Calculated properties

With PET-OMAD-S (machine-learned potential), we obtain for rock salt niobium monocarbide (+1.2% uniaxial strain along [110]) a cell volume per atom of 11.1 Å3/atom. Experimentally, unstrained NbC (Fm-3m) has a volume of 11.16 Å³/atom (diffraction). Calculations on GaAlPSb (space group Pmm2) with TPSS yield a cell volume per atom of 24.8 Å3/atom.